First-principles data

Calculations on orthorhombic Al3As4In3P2 in C222, orthorhombic with r²SCAN (remark: doubtful: it includes the strain energy of another functional's geometry) yield a formation energy from the elements of -0.51 eV per atom. With PBEsol, we obtain for tetragonal Al2NiPt in I4/mmm, tetragonal an average volume per atom of 13.2 Å3/atom. With WC, we obtain for a Fe atom occupying a Ga lattice site (next to 3 As and 1 P) in trigonal As2Ga6P3Sb in P3m1, trigonal (dopant: Fe, 5.56%) (remark: doubtful: the moment doesn't fit the electron count, so bands are partly filled on this k-mesh) a cell spin magnetic moment of 4.052 Bohr magnetons and a largest on-site spin moment of 2.913 Bohr magnetons. With PBE, we obtain for L12 Pd3Ti a mean Fermi velocity ⟨v_F⟩ of 2.590 10⁵ m/s. Calculations on monoclinic HfO4Ti in C2/m, monoclinic with MACE-MPA-0 (machine-learned potential) yield a formation energy from the elements of -3.43 eV per atom. Experimentally, HfO4Ti (orthorhombic alpha-PbO2 type, disordered, Pbcn) has a formation enthalpy of -2034 kJ/mol (powder, 298 K, oxide-melt solution calorimetry with tabulated oxide enthalpies). With LDA, we obtain for tetragonal CaH4Rb2(001) in I4/mmm, tetragonal (14.6-Å-thick slab) (remark: doubtful: it includes the strain energy of another functional's geometry) a γ_surf of 0.28 J/m^2. Calculations on orthorhombic Al4TiW in Amm2, orthorhombic with SevenNet-l3i5 (machine-learned potential) (remark: without LO-TO splitting) yield a highest Γ-point phonon frequency of 361 cm-1. Calculations on orthorhombic GaLaSb2(110) in C2221, orthorhombic (8.5-Å-thick slab) with PBEsol yield a work function Φ of 4.48 eV. With LDA, we obtain for K substituting for Ba in Ba2CaIrO6 in Fm-3m (1 in 6) a ΔE_sub of 3.40 eV. Calculations on hexagonal La2O3 with PBEsol yield a length of lattice vector a of 3.902 Å and a length of lattice vector c of 6.032 Å. When La2O3 (P-3m1) is measured, a = 3.94 Å (hP5). With PET-OMat-S (machine-learned potential), we obtain for tetragonal Al3GaTe4 in I422, tetragonal a maximum zone-centre phonon frequency ω_max of the modelled cell of 326.6 cm-1. With PBEsol, we obtain for SnPtTe4 in C2/m an average volume per atom of 27.3 Å3/atom.